Simulation summary

- Th4(B12O20)(PO4)4 in P-1, no. 2: DFT-r2SCAN (remark: without LO-TO splitting) highest Γ-point phonon frequency 1577 cm-1
- Cs5Pb3F11 in Ima2, no. 46: DFT-r2SCAN crystal density 5.44 g/cm³, E_hull (compound itself excluded from the hull) 4 meV per atom, cohesive energy 3.87 eV per atom
- LaMgZn in P-62m: DFT-PBEsol crystal density 5.23 g/cm³, density of states at the Fermi energy 0.92 per eV per atom
- AgAlS2 in P-4m2: DFT-r2SCAN hole effective mass in the heaviest direction 1.97 m₀, energy separation between the highest and second-highest valence bands at the VBM k-point 0.00 eV, smallest vertical energy difference between the electron band and the next band near the CB edge 1.17 eV, closest approach in energy of the top valence band to the next lower band around the VBM 0.00 eV, absolute CBM offset between spin channels 0.00 eV, depth of the highest opposite-spin valence state below the valence band maximum 0.00 eV
- HoVO4 in I41/a: DFT-PBEsol enthalpy of formation -3.08 eV per atom
- RbBiMo2O8 in Pccm, no. 49: r²SCAN+rVV10 calculated min. direct gap 2.75 eV
- Cs2PdF6 in Fm-3m, no. 225: DFT-r2SCAN mean atomic volume 20.3 Å³/atom [observed: volume 20.25 Å³/atom (diffraction)]
- La2PtO2 in P-3m1, no. 164: DFT-r2SCAN calculated min. direct gap 1.87 eV
- Y2CoRuGa in Imm2, no. 44: DFT-PBEsol crystal density 7.30 g/cm³, density of states at the Fermi energy 0.61 per eV per atom
- BaPbHf2S6 in Pmn2_1, no. 31: an optimally tuned hybrid (PBE-based) tuned SR EXX fraction 25.7 %, Wannier function spread (tuning orbital) 2.64 Å²
- Pt6HgIn5 in Imm2, no. 44, pair: Hg In: PET-MAD, in a cluster expansion on structures that the potential relaxed and DFT didn't antisite concentration at 1000 K from a cluster expansion fitted to a machine-learned potential 83.3 %, chemical ordering energy from a cluster expansion fitted to a machine-learning potential 2 meV per atom
- Li4AgCl5 in I4/mmm, no. 139, carriers: both: a calculation of masses (PBEsol's bands fitted to HSE06's, with spin-orbit coupling only for holes) HSE06 minimum direct CB1–CB2 splitting near the CBM 2.16 eV, average effective mass of holes with the HSE06 hybrid functional 0.55 m₀, HSE06 hole effective mass along the lightest direction 0.37 m₀, valence-band DOS effective mass m_d* from HSE06 1.80 m₀, assured HSE06 hole DOS effective mass 1.80 m₀, HSE06 hole complexity factor 5.9
- LaIrSn in P-62m, no. 189, element: Ir: DFT-r2SCAN average screening-induced shift of the iridium 4f7/2 level 0.24 eV
- LaIrB in I41md: DFT-PBE crystal density 10.39 g/cm³, E_hull (compound itself excluded from the hull) 187 meV per atom, cohesive energy 6.44 eV per atom, density of states at the Fermi energy 0.53 per eV per atom
- CsAu2Ga in R-3m, no. 166: DFT-r2SCAN calculated band-gap energy 0.00 eV
- PdAu in P-6m2, no. 187: DFT-r2SCAN electrical resistivity of a square nanowire 8 nm wide at 300 K (r2SCAN) 11.7 μΩ cm
- Ba2PbTeO6 in R-3, no. 148: DFT-r2SCAN electron effective mass m* 0.47 m₀
- Cs2PbBi2 in Ibam, no. 72: r²SCAN+rVV10 crystal density 5.91 g/cm³, cohesive energy 2.31 eV per atom
- Ag2Te3Se in P-3m1, no. 164, wavelength: 633, thickness: 10: PBEsol, from the optical spectrum plasma frequency of the conduction electrons 4.39 eV
- ScAlSe3 in Cmc2_1, no. 36: rev-vdW-DF2 net spin moment 0.00 Bohr magnetons per atom
- ThC2 in C2, no. 5: r²SCAN+rVV10, from the Fermi surface mean intraband plasma frequency 4.70 eV
- MgZn(SeO3)2 in P2_1/c, no. 14: DFT-r2SCAN ω_max(Γ) without LO-TO splitting 790 cm-1, Raman shift of the strongest line from 700 to 1400 cm⁻¹ 752 cm-1, Raman efficiency of the most intense line between 700 and 1400 cm⁻¹ 616.7 10⁻⁹ per cm and steradian, total Raman efficiency S_tot in the 700–1400 cm⁻¹ window without LO lines 633.4 10⁻⁹ per cm and steradian, fraction of the full spectrum's integrated Raman intensity due to the strongest line from 700 to 1400 cm⁻¹ 57 %
- Li2FeGaTe4 in P-4m2, no. 115: r²SCAN+rVV10 electron effective mass m* 4.22 m₀
- CsP2 in P2_1/m, no. 11: DFT-PBEsol mean atomic volume 35.5 Å³/atom